Calculated properties

At the optB88-vdW level, Na2AuSb in Cmcm shows a volume of 25.8 Å³/atom. Experiment gives it a volume of 25.62 Å³/atom (diffraction).
At the GGA-PBE level, rhombohedral aluminum fluoride(10-10) surface (7.1 Å slab) shows a calculated band gap of 6.07 eV. Measurements on bulk AlF3 (R-3c) find a band gap of 11.0 eV (approximate value).
According to LDA, WMo2S3Se3 in Cm has a hole mass (harmonic mean over directions) of 0.742 m_e.
According to GGA-PBEsol, tungsten trioxide (WO₃) in P4/nmm, No. 129 has a lattice constant a of 5.338 Å, a lattice constant c of 3.913 Å, a density of 6.905 g/cm³, a mean distance to the nearest neighbour of 1.837 Å and a mean distance from W to its 6 nearest neighbours of 1.920 Å. Experimentally, it has a = 5.303, c = 3.935 Å (diffraction). Experimentally, WO3 (monoclinic, P21/c) has a density of 7.2 g/cm³.